First-principles data

AgAuZnSiTe4 (space group I-4, No. 82)
functional: PBEsol
density: 6.518 g/cm³
mean distance to the nearest neighbour: 2.612 Å
lattice constant a: 6.089 Å
lattice constant c: 12.49 Å
mean distance from the Au site to its 4 nearest neighbours: 2.689 Å

LiAu2F6 (space group P321, No. 150)
functional: PBEsol
formation energy: -1.3 eV per atom

Ti8FeCo3In4 (space group P1, No. 1), at a pressure of 12 GPa
functional: TM
density of states within about 0.4 eV of the Fermi level: 0.868 states/eV per atom

Ba2Ta3O8 (space group C2/m, No. 12)
functional: PET-OMat-S (machine-learned potential)
remark: doubtful: it relaxed to a cell whose proportions differ from the given one's by over 8%
lowest optical phonon at the zone centre (negative if imaginary): -110.7 cm⁻¹

Cs2RhI5 (space group P4/mmm, No. 123)
functional: SevenNet-0 (machine-learned potential)
elastic constant C44: 3.34 GPa
Poisson's ratio (Hill average): 0.276
longitudinal speed of sound in a polycrystal: 1.543 km/s
transverse speed of sound in a polycrystal: 0.859 km/s
elastic Debye temperature: 77.85 K

SrMnNiAs2 (space group I-4m2, No. 119)
functional: rMS-RPBEl
computed band gap: 0.0 eV

Rb2MgBr2Cl2 (space group I4/mmm)
functional: PBEsol
static dielectric constant: 7

UAsTe (space group P4/nmm, No. 129)
functional: r²SCAN
magnetic moment: 0.8 μB per atom
measured: UAsTe (I4/mmm): saturation moment per atom = 0.43 μB (magnetization)

La2Sc4As2S (space group Cm), -0.8% biaxial strain in the (001) plane
functional: HSE06
density of states within about 0.2 eV of the Fermi level: 0.595 states/eV per atom
energy relative to the unstrained cell: 1.151 meV/atom
mean in-plane stress, positive in tension: -0.933 GPa

ordered Ba0.5Sr0.5ZrAs2O8 (space group C2/m, No. 12)
functional: r²SCAN
remark: doubtful
hole mass (harmonic mean over directions): 4.133 m_e

LaPd4Al3 (space group C2/m)
functional: PBEsol
remark: doubtful: it relaxed to a cell whose proportions differ from the given one's by over 8%
formation energy: -0.9 eV per atom

UAu2Si2 (space group P4/nmm, No. 129)
functional: BEEF-vdW
remark: not the ground state
magnetic moment: 0.6 μB per atom

PbSnO2 (space group Pmmn, No. 59)
functional: LDA
remark: doubtful: the gap is so narrow that the bands may be crossed or inverted
computed smallest direct gap: 0.351 eV

Hf2ZrN (space group Cmmm)
functional: LDA
volume: 17 Å³ per atom

AgSbTe2 (space group Cmmm, No. 65), fixed AuSbTe2 cell
functional: vdW-DF3-opt1
remark: doubtful
mean Fermi velocity: 7.981 10⁵ m/s

CoTiCl6 (space group R-3, No. 148)
functional: SevenNet-l3i5 (machine-learned potential)
lowest optical phonon at the zone centre (negative if imaginary): 76.52 cm⁻¹

Pb2RuTaO6 (space group P4/mmm), +1% biaxial strain in the (110) plane
functional: AM05
density of states within about 0.2 eV of the Fermi level: 0.358 states/eV per atom
spin polarisation near the Fermi level: -23.54 %
largest spin moment on one atom: 0.558 μB

Nb2Sn (space group I4/mmm, No. 139)
functional: r²SCAN
bulk modulus: 162 GPa

AuTaS3 (space group Cmcm, No. 63), at a pressure of 8 GPa
functional: SevenNet-l3i5 (machine-learned potential)
volume: 17 Å³ per atom

MgHg2Te3 (space group P-3m1, No. 164)
functional: r²SCAN
density of states within about 0.2 eV of the Fermi level: 0.518 states/eV per atom

AlAg (space group Pmma)
functional: HSE06
computed band gap: 0.0 eV

PtSCl2 (space group P-1, No. 2), under biaxial strain of +2.4% in the (100) plane, other dimensions fixed
functional: r2SCAN+rVV10
mean distance to the nearest neighbour: 2.200 Å
shortest distance from Cl to its first shell of neighbours: 2.078 Å
longest distance from Cl to its first shell of neighbours: 2.401 Å

NbWOs6 (space group P-3m1)
functional: rMS-RPBEl
density of states within about 0.4 eV of the Fermi level: 0.880 states/eV per atom

Zn10SeSTe8 (space group C222)
functional: PET-OMat-S (machine-learned potential)
volume: 28 Å³ per atom